## gamma-cupric molybdate, (010) surface, terminated by O over MoO, Cu, O, O and O, from the bulk band edges
HSE results
ionization potential (IP): 8.30 eV

## cubic strontium titanium trioxide (Pm-3m, no. 221), (110) surface, terminated by a half-occupied layer of O over SrTiO, from the bulk band edges
HSE results
ionization potential (IP): 7.10 eV
experimental value: SrTiO3 (cubic perovskite, Pm-3m): ionisation energy 7.5 eV ((001) face, photoelectron spectroscopy)

## cubic barium zirconium oxide (Pm-3m, no. 221), (210) surface, terminated by a half-occupied layer of BaO over ZrO2, from the bulk band edges
r²SCAN results
ionization potential (IP): 4.75 eV

## monoclinic Sr6Si2O (P21/c, no. 14), (10-1) surface, terminated by Sr over Sr and Sr, from the bulk band edges
r²SCAN results
ionization potential (IP): 2.08 eV

## monoclinic Ba2CaSnS4 (P2/m, no. 10), (001) surface, terminated by a half-occupied layer of BaSn over S, from the bulk band edges
HSE results
ionization potential (IP): 3.08 eV

## rhombohedral LaY2ScSe6 (R3, no. 146), (01-12) surface, terminated by 2 Se over La, from the bulk band edges
HSE results
ionization potential (IP): 5.73 eV

## α-manganese(IV) fluoride, (211) surface, terminated by F over F and 3 F, from the bulk band edges
HSE results
ionization potential (IP): 11.52 eV

## cubic sodium antimony hexafluoride (Fm-3m, no. 225), (111) surface, terminated by a half-occupied layer of Na over 3 F, from the bulk band edges
r²SCAN results
ionization potential (IP): 10.57 eV

## hexagonal trisodium bismuthide (P63/mmc, no. 194), (0001) surface, terminated by Na over NaBi, from the bulk band edges
r²SCAN+rVV10 results
ionization potential (IP): 2.91 eV

## CdI2-type TiCl2 (P-3m1), (11-22) surface, ending in half a plane of Cl over Ti, 2 Cl and Ti, from the bulk band edges
HSE results
ionization potential (IP): 5.17 eV

## orthorhombic barium tetraborate (Pnma, no. 62), (101) surface, terminated by B2O3 over BaO2, from the bulk band edges
HSE results
ionization potential (IP): 7.20 eV

## Cu2CdSnTe3S (Cm), (010) surface, ending in half a plane of Te over Cu, from the bulk band edges
r²SCAN+rVV10 results
ionization potential (IP): 5.05 eV

## tetragonal AgCd2InSe4 (I-42m, no. 121), (110) surface, terminated by Cd2Se2 over AgInSe2, from the bulk band edges
r²SCAN+rVV10 results
ionization potential (IP): 5.83 eV

## orthorhombic SrGd2O4 (Pnma, no. 62), (100) surface, terminated by a half-occupied layer of Sr over O, O and Gd, from the bulk band edges
r²SCAN results
ionization potential (IP): 4.07 eV

## triclinic Cs(C2HO4)(C2H2O4)·2H2O (P-1, no. 2), (100) surface, terminated by CsH (out of CsH2) over O, from the bulk band edges
HSE results
ionization potential (IP): 7.31 eV

## hexagonal GST-124 (R-3m, no. 166), (10-110) surface, terminated by Te over Sb, from the bulk band edges
r²SCAN+rVV10 results
ionization potential (IP): 4.44 eV

## BaSb2Xe5F22 (Fmmm), (010) surface, ending in 2 F over 2 F, from the bulk band edges
HSE results
ionization potential (IP): 9.42 eV

## BeSiAsP (Cc), (110) surface, ending in half a plane of As over Be, from the bulk band edges
r²SCAN results
ionization potential (IP): 5.09 eV

## monoclinic Sr2InTaO6 (C2/m, no. 12), (11-1) surface, terminated by Sr0.5O0.5 (out of Sr2O2) over O, from the bulk band edges
r²SCAN results
ionization potential (IP): 5.35 eV

## chromium(III) vanadate-III, (001) surface, terminated by a half-occupied layer of Cr over O, from the bulk band edges
r²SCAN+U results
ionization potential (IP): 6.52 eV

## monoclinic CaMg(AsO4)F (C2/c, no. 15), (110) surface, terminated by O over CaAsO, from the bulk band edges
HSE results
ionization potential (IP): 8.65 eV

## monoclinic Ba3As14 (P21/c, no. 14), (011) surface, terminated by As over a half-occupied layer of As, Ba, As, As and 2 As, from the bulk band edges
r²SCAN+rVV10 results
ionization potential (IP): 4.88 eV

## NZP-type BaZr4(PO4)6, (10-14) surface, terminated by O over Zr2O2, from the bulk band edges
r²SCAN results
ionization potential (IP): 7.59 eV

## triclinic Cu2InAlSe3S (P1, no. 1), (100) surface, terminated by Cu over Se, from the bulk band edges
HSE results
ionization potential (IP): 5.90 eV

## Ga2GeS (I-42d), (001) surface, ending in half a plane of Ga over GeS, from the bulk band edges
r²SCAN results
ionization potential (IP): 4.92 eV

## CuMg2InS4 (I-42m), (110) surface, ending in S over 2 Mg, from the bulk band edges
HSE results
ionization potential (IP): 6.14 eV

## tetragonal ordered In0.5Al0.5Sb (P-4m2, no. 115), (112) surface, terminated by InAlSb2 over InAlSb2, from the bulk band edges
r²SCAN+rVV10 results
ionization potential (IP): 4.84 eV

## tetragonal Cu4HfTe4 (I-42m, no. 121), (101) surface, terminated by a half-occupied layer of Cu over Te, from the bulk band edges
r²SCAN+rVV10 results
ionization potential (IP): 4.67 eV

## CuInSiS4 (I-4), (112) surface, ending in S over CuInSi, from the bulk band edges
HSE results
ionization potential (IP): 6.67 eV

## tetragonal BaSr3Ti4O12 (I4mm, no. 107), (100) surface, terminated by Ti4O8 over BaSr3O4, from the bulk band edges
r²SCAN results
ionization potential (IP): 6.57 eV

## cubic Na3OCl (Pm-3m, no. 221), (100) surface, terminated by Na2O over NaCl, from the bulk band edges
r²SCAN results
ionization potential (IP): 4.41 eV

## KIrF6 (R-3), (11-20) surface, ending in F over F, F and KIr, from the bulk band edges
r²SCAN results
ionization potential (IP): 7.49 eV